DFT results

| formula | symmetry | system | theory | remark | result | lab value |
|---|---|---|---|---|---|---|
| Li$_{2}$HfMoO$_{6}$ | R3 | W$_\text{Mo}$ center, 1 in 4 | GGA-PBEsol | - | calculated widest gap near the Fermi level 2.512 eV; calculated gap between filled and empty levels 2.512 eV | - |
| PtNiGe2 | P21/m | (010) surface, 3.6 Å film | GGA-PBEsol | - | surface energy 1.19 J/m² | - |
| CsCNO | Pnma | - | SCAN | doubtful: it includes the strain energy of another functional's geometry | energy of formation -1.10 eV per atom | - |
| Zr$_{2}$N | P4$_{2}$/mnm | (001) slab, 8.2 Å film | GGA-PBEsol | - | mean distance to the nearest neighbour 2.160 Å; distance between the film's outermost nuclei 6.336 Å; shortest distance between two atoms 2.072 Å | - |
| SnGe$_{3}$Se$_{2}$Te$_{2}$ | Cm | (010) slab, 8.2 Å film | DFT-LDA | - | ionization potential 4.84 eV | - |
| InGa$_{3}$Al$_{2}$N$_{6}$ | P3m1 | neutral Va$_\text{Ga}$ center (site 2 of 3), 36-atom cell | GGA-PBE | - | mean outward shift of the defect site's first shell of neighbours 0.242 Å; largest shift of a host atom 0.253 Å | - |
| Sr$_{2}$SeS | P4/mmm | - | GGA-PBE | - | elastic Debye temperature 288.9 K | - |
| ScAu$_{2}$ | I4/mmm | (001) slab, 17.6 Å film | WC | doubtful: it includes the strain energy of another functional's geometry | surface energy 1.99 J/m² | - |
| NbWSe$_{4}$ | C2/m | 2D sheet, 2 layers | DFT-LDA | - | density of states within about 0.2 eV of the Fermi level 0.523 states/eV per atom | - |
| Na4OBr2 | I4/mmm | (001) surface, 14.5 Å film | DFT-LDA | - | surface energy 0.22 J/m² | - |
| LiAg3 | Fm-3m | - | GGA-PBEsol | doubtful: the cell and its end members may not have kept one structure | energy of mixing from Li and Ag in the Im-3m structure -132.6 meV/atom | - |
| Ir$_{3}$Pt | Pm$\bar{3}$m | - | GGA-PBEsol | - | density 22.45 g/cm³; mean distance to the nearest neighbour 2.723 Å; lattice constant a 3.850 Å; mean distance from Pt to its 12 nearest neighbours 2.723 Å; mean distance from Ir to its 12 nearest neighbours 2.723 Å | - |
| In2GaPAs2 | P3m1 | (11-20) surface, 4.2 Å film | r2SCAN meta-GGA | - | ionization potential 5.52 eV | - |
| Hf$_{4}$ZrN$_{5}$ | Immm | (010) slab, 4.5 Å film | GGA-PBEsol | - | surface energy 1.72 J/m² | - |
| InGaN$_{2}$ | I$\bar{4}$2d | (110) slab, 5.1 Å film | GGA-PBE | - | electron affinity 4.55 eV | - |
| Hf$_{4}$CN$_{2}$ | Cmme | neutral C$_\text{N}$ center (site 2 of 2), 28-atom cell, from the pure elements | PET-MAD-S 1.6 (machine-learned potential) | - | defect formation energy 1.63 eV | - |
| TiWAl | Fmm2 | - | GGA-PBEsol | - | energy of formation -0.16 eV per atom | - |
| FePd3 | Pmmm | (110) surface, 6.7 Å film | MEAM (force field) | - | surface energy 1.65 J/m² | - |
| Mg$_{4}$InSb | R$\bar{3}$m | (11$\bar{2}$0) slab, 4.8 Å film | GGA-PBEsol | - | surface energy 0.57 J/m² | - |
| 2H-tantalum disulphide | P6$_{3}$/mmc | 2D sheet, 2 layers | PBE+D3(BJ) | - | work function 5.93 eV | TaS2 (P63/mmc): work function 5.6 eV |
| In3GaSe3S3 | P1 | - | DFT-LDA | - | energy of formation -0.57 eV per atom | - |
| Ag$_{4}$WO$_{4}$ | I4/mmm | (001) slab, 9.7 Å film | GGA-PBE | doubtful: it includes the strain energy of another functional's geometry | surface energy 0.07 J/m² | - |
| GaAl$_{5}$N$_{6}$ | Cm | neutral Va$_\text{N}$ center (site 4 of 6), 24-atom cell | HSE06 hybrid DFT | doubtful | net spin moment of the cell 0.000 μB; largest spin moment on one atom 0.000 μB | - |
| WGeSi | I4mm | (100) slab, 4.9 Å film | GGA-PBE | - | surface energy 2.06 J/m² | - |
| Pt$_{2}$Ga$_{3}$ | P$\bar{3}$m1 | (0001) slab, 20.9 Å film | GGA-PBE | - | work function 4.36 eV | - |
| KLiTaNbO6 | R3 | - | GGA-PBEsol | - | density 5.589 g/cm³; mean distance to the nearest neighbour 1.990 Å; lattice constant a 5.546 Å; lattice constant c 13.92 Å; mean distance from Ta to its 6 nearest neighbours 1.988 Å; mean distance from Nb to its 6 nearest neighbours 2.000 Å | - |
| PbSb2O6-type SrSb2O6 | P-31m | - | BLYP+D4 | - | volume 14.7 Å³ per atom | volume 14.35 Å³/atom (294 K, diffraction) |
| MoSeTe | P$\bar{6}$m2 | As$_\text{Te}$ center, 1 in 8 | DFT-LDA | doubtful: it includes the strain energy of another functional's geometry | substitution energy 0.52 eV | - |
| WMoC | Pnc2 | F$_\text{C}$ center (next to 4 Mo and 2 W), 25% F | GGA-PBEsol | - | density of states within about 0.4 eV of the Fermi level 0.631 states/eV per atom | - |
| Hf$_{4}$Sn$_{2}$SiGeO$_{16}$ | P$\bar{4}$m2 | - | MACE-MPA-0+D3(BJ) (machine-learned potential) | doubtful: the cell and its end members may not have kept one structure | energy of mixing from Hf2SnSiO8 and Hf2SnGeO8 in the I-4m2 structure 1.220 meV/atom | - |
| TiWPd$_{2}$Si$_{4}$ | P4/mmm | - | GGA-PBEsol | - | lattice constant a 4.143 Å; lattice constant c 6.440 Å | - |
| Pt$_{3}$In$_{2}$ | P6$_{3}$/mmc | (0001) slab, 13.7 Å film | GGA-PBE | - | work function 4.82 eV | - |